{"formula": "oldhamite (calcium sulfide)", "xc": "the study of doping limits (r²SCAN, against HSE06's band edges)", "VBM-referenced Fermi energy at the hole-doping limit [eV]": -0.51, "n-type Fermi-level pinning position below the conduction band edge [eV]": -1.37}
{"formula": "K3W2Co4As6(101)", "sg": "Immm, #71", "xc": "r2SCAN meta-GGA", "E_surf [J/m^2]": 0.56}
{"formula": "vacancy on a threefold site in 4.9 nm of HfO2 with a 3.38 nm SiO2 underlayer", "xc": "HSE06 defect levels and relaxation energies in a Poisson and trap-rate device model", "memory window ΔV_th [V]": 4.71, "log10 retention time (s)": 7.85, "log10 erase time (s)": 0.0887}
{"formula": "InAcI", "sg": "P-3m1, #164", "xc": "the learned potential PET-MAD, at its own relaxed structure and not DFT's", "volume V after geometry optimisation with a machine-learned force field [A^3/atom]": 40.58, "formation energy from a machine learning potential at its own optimized geometries [eV/atom]": -1.165, "ΔE_MLIP vs. competing phases (all phases MLIP-relaxed) [meV atom⁻¹]": -65}
{"formula": "HgInAsSe", "sg": "R3m", "xc": "DFT (PBE)", "enthalpy of formation [eV/atom]": -0.25}
{"formula": "tribarium silicate (Ba3SiO5)", "sg": "I4/mcm, #140", "xc": "DFT (PBEsol)", "theoretical density [g/cm^3]": 5.91}
{"formula": "solid solution of 50 mol% CuGaSe2 in CuGaS2, Zn-doped at a level of 10^19 cm⁻³, after growth at 850 °C with anion share 1 and Cu share 1", "xc": "VASP (PBEsol)", "acceptor depth [eV]": 0.0630, "chemical-potential supersaturation [eV]": -0.565}
{"formula": "CsLiPt3Ga2", "sg": "P-4m2, #115", "xc": "DFT (PBE)", "net magnetic moment μ [μ_B/atom]": 0.00}
{"formula": "Mg/In co-doped AlN (Mg: 10^16.2 cm⁻³, In: 10^19 cm⁻³, growth temperature: 1100 °C, anion share: 1)", "xc": "Our DFT code (r²SCAN)", "E_F (T = 300 K) [eV]": 0.275, "acceptor depth [eV]": 0.309, "chemical-potential supersaturation [eV]": -0.370}
{"formula": "CaY2CF4", "sg": "R3m, #160", "xc": "r2SCAN meta-GGA", "computed E_gap [eV]": 1.10}
{"formula": "Rh6Ir4Pt", "sg": "C2/m, #12", "xc": "r2SCAN meta-GGA", "theoretical density [g/cm^3]": 17.01, "energy relative to competing phases [meV atom⁻¹]": 8, "atomization energy per atom [eV/atom]": 6.10, "total DOS at the Fermi energy [per eV per atom]": 1.09}
{"formula": "Ba2Pt2H(001)", "sg": "Pmmn, #59", "xc": "r2SCAN meta-GGA", "E_surf [J/m^2]": 0.38}
{"formula": "GaAs with 30% AlAs, doped with 10^19.75 cm⁻³ Be and 10^19.45 cm⁻³ Te, grown at 900 °C with anion share 0.6", "xc": "VASP (PBEsol with hybrid band edges)", "log10 of the p-type carrier density in 1/cm³": 19.33, "log10 of the solubility limit in cm⁻³": 20.21, "chemical-potential supersaturation [eV]": -0.189}
{"formula": "K2Hg(SeO3)2", "sg": "R-3m, #166", "xc": "HSE06 hybrid DFT", "computed E_gap [eV]": 3.66}
{"formula": "lutetium oxyfluoride (LuOF)", "sg": "R-3m, #166", "xc": "r2SCAN meta-GGA", "V/N [A^3/atom]": 12.5}
{"formula": "BaCu4S3", "sg": "P4/mmm, #123", "xc": "r2SCAN meta-GGA", "V/N [A^3/atom]": 17.2, "measured": "BaCu4S3 (Cmcm): volume = 18.24 Å³/atom (diffraction)"}